Compound, Symmetry, Case, experimental value, Functional, Remark, Result
Cs2K3NaH4F2, C2, -, -, r2SCAN meta-GGA, -, electron effective mass m* 0.75 mₑ
Sr2TeI2, P-3m1, +2% isotropic strain within the (0001) plane, -, HSE06+D3, -, lowest Γ-point phonon frequency excluding acoustic modes (imaginary reported as negative) 41.95 cm-1
VIr2Rh, P4/mmm, +1% isotropic strain within the (110) plane, -, r2SCAN meta-GGA, -, average DOS within approximately ±0.2 eV of the Fermi level 0.493 states/eV per atom; avg. Fermi velocity vF 5.187 10⁵ m/s; energy relative to the unstrained structure 5.987 meV/atom; mean in-plane stress σ∥ (positive = tensile) 6.833 GPa
Ga2AlP2As, P-3m1, -, -, optB86b-vdW, -, average DOS within approximately ±0.2 eV of the Fermi level 0.436 states/eV per atom
CrCo3, Pm-3m, -, -, DFT-LDA, -, lowest Γ-point phonon frequency excluding acoustic modes (imaginary reported as negative) 186.2 cm-1
CaMgBiH, P4/nmm, -, -, HSE06 hybrid DFT, -, calculated Eg 0.5 eV
La3NOS2, C2/m, -, -, r2SCAN meta-GGA, -, formation energy -2.7 eV per atom
Zr4ZnGa, I422, -, -, DFT-LDA, -, volume per atom 19 Å^3/atom
TeSeO6, R32, 2/2 superlattice, -, DFT-LDA, -, calculated Eg 1.0 eV
CoB, P-6m2, -, CoB (Pnma): volume 7.86 Å³/atom (diffraction), DFT-LDA, -, volume per atom 8 Å^3/atom
Li2GeSSe2, Cmc2_1, -, -, DFT (PBEsol), without LO-TO splitting, highest Γ-point phonon frequency 349 cm-1
L12 ZrAl3, Pm-3m, -, ZrAl3 (I4/mmm): volume 17.26 Å³/atom (diffraction), EAM (force field), -, volume per atom 18 Å^3/atom
BeCdSe2, P-4m2, +1% isotropic strain within the (001) plane, -, HSE06 hybrid DFT, -, calculated minimum vertical band gap 2.509 eV
Rb2Cs2Zn4As3P, Cm, -, -, DFT (PBEsol), -, volume per atom 28 Å^3/atom
W5MoN6, P-62m, -, -, r2SCAN meta-GGA, -, formation energy -0.2 eV per atom
Pb5Se3Te2, Immm, -, -, r2SCAN meta-GGA, -, formation energy -0.6 eV per atom
Mn3FeRu2Ni3Ga3, Imm2, -, -, r2SCAN meta-GGA, -, volume per atom 12 Å^3/atom
BeAg2GeTe3Se, P1, -1.5% isotropic strain within the (001) plane, -, HSE06 hybrid DFT, -, distance from Ag to its farthest first-shell neighbor 2.794 Å; (001) out-of-plane strain 1.949 %
V3Fe5, R32, -, -, PET-OMat-S (machine-learned potential), without LO-TO splitting, highest Γ-point phonon frequency 304 cm-1
CaB2C2, I4/mcm, -, -, PBEsol+D3(BJ), -, formation energy -0.4 eV per atom
AlB2, P6/mmm, -, -, SG4, -, volume per atom 8 Å^3/atom
Zr4PdAg, Cmmm, -, -, HISS+SOC, -, volume per atom 21 Å^3/atom
V3Ir, Fm-3m, -, -, r2SCAN meta-GGA, -, electron-phonon coupling constant λ 0.371; electron mean free path at 300 K 6.804 nm
La3SbBiAs, C2/c, pressure: 2 GPa, -, GAM, -, average DOS within approximately ±0.4 eV of the Fermi level 0.336 states/eV per atom
TiAs2O6F2, P-3, -, -, SevenNet-l3i5+D3(BJ) (machine-learned potential), -, formation energy -1.9 eV per atom
RbAg2CuS2, I4/mmm, fixed RbNa2CuS2 cell, -, DD-r2SCANH, -, calculated Eg 1.7 eV
Ta2Al3In, Fmmm, -, -, OFR2, -, formation energy 0.1 eV per atom
MgTi2Cu3, P4/mmm, fixed MgTi2Pd3 cell, -, HSE06 hybrid DFT, doubtful; without LO-TO splitting, highest Γ-point phonon frequency 227 cm-1
TiTaCr4, F-43m, -1% isotropic strain within the (110) plane, -, r2SCAN meta-GGA, -, average DOS within approximately ±0.2 eV of the Fermi level 0.558 states/eV per atom; energy relative to the unstrained structure 3.139 meV/atom; mean in-plane stress σ∥ (positive = tensile) -3.779 GPa
Hf3TiCN3, Pmmm, -, -, HSE06 hybrid DFT, -, bulk modulus B0 275 GPa
HfTi4ZrN6, P4/mmm, -, -, r2SCAN+SOC, -, calculated Eg 0.0 eV
Ga5Al2As4Sb3, R3m, -, -, SevenNet-l3i5 (machine-learned potential), -, volume per atom 26 Å^3/atom